Q: What does PBE give for BaFe3NiC in P6/mmm?
A: The length of lattice vector a is 5.350 angstrom and the unit-cell edge length c is 6.744 angstrom.

Task: estimate the PBEsol result for ZrTaW4N6 in P3m1, No. 156 ((0001) plane strained biaxially by +0.5%).
Answer: length of lattice vector a 2.937 angstrom, unit-cell edge length c 16.69 angstrom, ρ 14.54 g/cm³, mean nearest-neighbor separation 2.159 angstrom, d_min(Ta–first shell) 2.199 angstrom and longest Ta bond length in the first coordination shell 2.204 angstrom

Q: What does PBE+U give for GdFe6Al6 in Immm, No. 71?
A: The length of lattice vector a is 4.995 angstrom, the unit-cell parameter b is 8.530 angstrom and the unit-cell edge length c is 8.655 angstrom.

Q: What does PBEsol give for InVSe4 in P21/c (spins ferromagnetic)?
A: The length of lattice vector a is 6.263 angstrom, the unit-cell parameter b is 6.342 angstrom, the unit-cell edge length c is 6.360 angstrom, the ρ is 6.335 g/cm³, the mean nearest-neighbor separation is 2.510 angstrom and the conventional unit cell angle β is 91.86 deg.

Task: estimate the PBE+D3(BJ) result for TaMoS3Se in P3m1 (+1% biaxial strain in the (0001) plane).
Answer: length of lattice vector a 3.292 angstrom, unit-cell edge length c 12.10 angstrom, ρ 6.612 g/cm³, mean nearest-neighbor separation 2.462 angstrom, d_min(Ta–first shell) 2.465 angstrom and longest Ta bond length in the first coordination shell 2.467 angstrom

Task: estimate the rev-vdW-DF2 result for WMoSeSTe2 in P3m1, No. 156 (uniaxial strain ∥ [11-20]: +1.6%).
Answer: length of lattice vector a 3.388 angstrom, unit-cell edge length c 13.28 angstrom, ρ 8.051 g/cm³, mean nearest-neighbor separation 2.570 angstrom, d_min(Mo–first shell) 2.439 angstrom and longest Mo bond length in the first coordination shell 2.734 angstrom

Q: What does PBE give for NaP2BiSe6 in P21?
A: The length of lattice vector a is 7.048 angstrom, the unit-cell parameter b is 7.603 angstrom, the unit-cell edge length c is 10.03 angstrom, the ρ is 4.747 g/cm³, the mean nearest-neighbor separation is 2.360 angstrom and the conventional unit cell angle β is 92.59 deg.

Q: What does PBEsol give for Hg2SSe in P3m1, No. 156 ((0001) plane strained biaxially by -1.2%)?
A: The length of lattice vector a is 4.203 angstrom, the unit-cell edge length c is 7.041 angstrom, the ρ is 7.896 g/cm³, the mean nearest-neighbor separation is 2.568 angstrom, the d_min(Hg–first shell) is 2.539 angstrom and the longest Hg bond length in the first coordination shell is 2.657 angstrom.

Task: estimate the r2SCAN result for Li8MnO6 in R-3, No. 148 (under an applied pressure of 2.5 GPa).
Answer: length of lattice vector a 5.270 angstrom, unit-cell edge length c 14.52 angstrom, ρ 2.946 g/cm³, mean nearest-neighbor separation 1.893 angstrom and average nearest-neighbor distance at the 6-coordinate Mn site 1.945 angstrom

Q: What does r2SCAN give for TaVWN3 in Amm2?
A: The length of lattice vector a is 2.808 angstrom, the unit-cell parameter b is 2.862 angstrom, the unit-cell edge length c is 14.80 angstrom, the ρ is 12.78 g/cm³, the mean nearest-neighbor separation is 2.151 angstrom and the d_min(Ta–first shell) is 2.158 angstrom.

Task: estimate the PBEsol result for Bi2O2Se in I4/mmm.
Answer: length of lattice vector a 3.874 angstrom, unit-cell edge length c 12.15 angstrom, ρ 9.635 g/cm³, mean nearest-neighbor separation 2.504 angstrom, d_min(Bi–first shell) 2.315 angstrom and longest Bi bond length in the first coordination shell 2.315 angstrom
Experimentally, it has a = 3.88, c = 12.16 Å (tetragonal layered).

Task: estimate the rVV10 result for CoCdH3 in Cmcm, No. 63 (under an applied pressure of 4 GPa).
Answer: length of lattice vector a 3.091 angstrom, unit-cell parameter b 12.00 angstrom, unit-cell edge length c 4.577 angstrom, ρ 6.822 g/cm³, mean nearest-neighbor separation 1.683 angstrom and average nearest-neighbor distance at the 3-coordinate Cd site 2.333 angstrom

Task: estimate the PBEsol result for V2O2Te in I4_1md, No. 109 (under an applied pressure of 15 GPa).
Answer: length of lattice vector a 5.312 angstrom, unit-cell edge length c 8.610 angstrom, ρ 7.149 g/cm³, mean nearest-neighbor separation 2.033 angstrom, d_min(Te–first shell) 2.576 angstrom and longest Te bond length in the first coordination shell 2.576 angstrom

Task: estimate the PBE+U result for Ba3Cr2O6 in I4/mmm, No. 139.
Answer: length of lattice vector a 4.042 angstrom and unit-cell edge length c 21.47 angstrom

Q: What does PBEsol give for Be in P6_3/mmc, No. 194 ((0001) plane strained biaxially by +1.6%)?
A: The length of lattice vector a is 2.295 angstrom, the unit-cell edge length c is 3.544 angstrom, the ρ is 1.852 g/cm³, the mean nearest-neighbor separation is 2.212 angstrom, the d_min(Be–first shell) is 2.212 angstrom and the longest Be bond length in the first coordination shell is 2.295 angstrom.
Experimentally, unstrained Be (P63/mmc) has a density of 1848 kg/m³ (standard conditions). Experimentally, unstrained Be (hexagonal, P63/mmc) has a = 2.285, c = 3.585 Å.

Q: What does PBEsol give for In8PAs6Sb in Pmm2, No. 25?
A: The length of lattice vector a is 8.656 angstrom, the unit-cell parameter b is 8.673 angstrom, the unit-cell edge length c is 6.103 angstrom, the ρ is 5.512 g/cm³ and the mean nearest-neighbor separation is 2.624 angstrom.

Q: What does PBE give for LaYAl2O6 in R32, No. 155 (uniaxial strain ∥ [0001]: -1%)?
A: The length of lattice vector a is 5.380 angstrom, the unit-cell edge length c is 12.89 angstrom, the ρ is 5.825 g/cm³, the mean nearest-neighbor separation is 2.003 angstrom, the d_min(Al–first shell) is 1.907 angstrom and the longest Al bond length in the first coordination shell is 1.932 angstrom.

Q: What does PBE give for SnSiGe2 in I-42d, No. 122 (uniaxial strain ∥ [001]: +1%)?
A: The length of lattice vector a is 5.891 angstrom, the unit-cell edge length c is 11.84 angstrom, the ρ is 4.723 g/cm³, the mean nearest-neighbor separation is 2.503 angstrom, the d_min(Ge–first shell) is 2.447 angstrom and the longest Ge bond length in the first coordination shell is 2.672 angstrom.

Task: estimate the PBEsol result for Al2Ga2P2AsSb in Cm.
Answer: length of lattice vector a 13.33 angstrom, unit-cell parameter b 4.016 angstrom, unit-cell edge length c 6.947 angstrom, ρ 4.101 g/cm³, mean nearest-neighbor separation 2.409 angstrom and conventional unit cell angle β 100.1 deg

Task: estimate the PBE result for Pb4S3Se in Cmmm, No. 65 ((001) plane strained biaxially by -1.5%).
Answer: length of lattice vector a 8.445 angstrom, unit-cell parameter b 11.94 angstrom, unit-cell edge length c 4.335 angstrom, ρ 7.625 g/cm³, mean nearest-neighbor separation 2.976 angstrom and d_min(Se–first shell) 3.026 angstrom

Task: estimate the PBE result for WC-type NbN in P-6m2.
Answer: length of lattice vector a 2.961 angstrom, unit-cell edge length c 2.882 angstrom, ρ 8.111 g/cm³ and mean nearest-neighbor separation 2.236 angstrom
When it is measured, a = 2.95, c = 2.772 Å (WC type, N-deficient, NbN0.80-NbN0.90). When NbN (phase not stated) is measured, the density is 8470 kg/m³, or 8.47 g/cm³.

Q: What does rev-vdW-DF2 give for Nb3MoSe8 in Pmm2, No. 25?
A: The length of lattice vector a is 3.417 angstrom, the unit-cell parameter b is 12.79 angstrom, the unit-cell edge length c is 5.923 angstrom, the ρ is 6.457 g/cm³, the mean nearest-neighbor separation is 2.583 angstrom and the d_min(Mo–first shell) is 2.558 angstrom.

Task: estimate the LDA result for BaLaFe2O6 in Fm-3m, No. 225.
Answer: length of lattice vector a 7.601 angstrom, ρ 7.318 g/cm³ and mean nearest-neighbor separation 2.058 angstrom

Q: What does PBE give for Pd6Ge2Si in P-62m, No. 189 (P-62m ordered phase, 50% dissimilar pairs)?
A: The length of lattice vector a is 6.676 angstrom, the unit-cell edge length c is 3.512 angstrom, the ρ is 9.944 g/cm³ and the mean nearest-neighbor separation is 2.521 angstrom.

Q: What does PBEsol give for W2MoO9 in Cmmm, No. 65 ((001) plane strained biaxially by -4.5%)?
A: The length of lattice vector a is 7.074 angstrom, the unit-cell parameter b is 12.22 angstrom, the unit-cell edge length c is 3.822 angstrom, the ρ is 6.107 g/cm³, the mean nearest-neighbor separation is 1.859 angstrom and the d_min(W–first shell) is 1.849 angstrom.

Task: estimate the PBE result for L10 NiFe in P4/mmm (+1.5% uniaxial strain along [001]).
Answer: length of lattice vector a 2.504 angstrom, unit-cell edge length c 3.629 angstrom, ρ 8.359 g/cm³, mean nearest-neighbor separation 2.504 angstrom, d_min(Ni–first shell) 2.504 angstrom and longest Ni bond length in the first coordination shell 2.535 angstrom
In the lab, unstrained NiFe (tetrataenite, P4/mmm) shows a density of 8.28 g/cm³. In the lab, unstrained NiFe (tetrataenite, tetraauricupride type, P4/mmm) shows a = 2.533, c = 3.582 Å (primitive tetragonal cell, Z=1).

Task: estimate the PBEsol result for TaNb4N5 in C2/m.
Answer: length of lattice vector a 10.33 angstrom, unit-cell parameter b 3.057 angstrom, unit-cell edge length c 7.634 angstrom, ρ 9.816 g/cm³, mean nearest-neighbor separation 2.154 angstrom and conventional unit cell angle β 119.1 deg

Task: estimate the PBE result for ZnSnPAs in I2_12_12_1, No. 24 ((001) plane strained biaxially by -1%).
Answer: length of lattice vector a 5.742 angstrom, unit-cell parameter b 5.771 angstrom, unit-cell edge length c 11.81 angstrom, ρ 4.923 g/cm³, mean nearest-neighbor separation 2.459 angstrom and d_min(Zn–first shell) 2.394 angstrom

Task: estimate the PBE result for LiMn2Ge3 in I4_1/amd, No. 141.
Answer: length of lattice vector a 3.626 angstrom and unit-cell edge length c 25.73 angstrom

Task: estimate the PBE result for Ta3NbO10 in Pm, No. 6 (uniaxial strain ∥ [010]: +1%).
Answer: length of lattice vector a 3.863 angstrom, unit-cell parameter b 3.925 angstrom, unit-cell edge length c 13.15 angstrom, ρ 6.628 g/cm³, mean nearest-neighbor separation 1.949 angstrom and d_min(Nb–first shell) 1.894 angstrom

Q: What does PBE give for MgMnZnN3 in Cc, No. 9?
A: The length of lattice vector a is 9.705 angstrom, the unit-cell parameter b is 5.621 angstrom, the unit-cell edge length c is 5.180 angstrom, the ρ is 4.387 g/cm³, the mean nearest-neighbor separation is 1.865 angstrom and the conventional unit cell angle β is 90.00 deg.

Task: estimate the PBEsol result for MnNiAs in P-62m, No. 189 (under an applied pressure of 6 GPa).
Answer: length of lattice vector a 5.979 angstrom, unit-cell edge length c 3.491 angstrom, ρ 8.689 g/cm³, mean nearest-neighbor separation 2.319 angstrom and average nearest-neighbor distance at the 4-coordinate Ni site 2.291 angstrom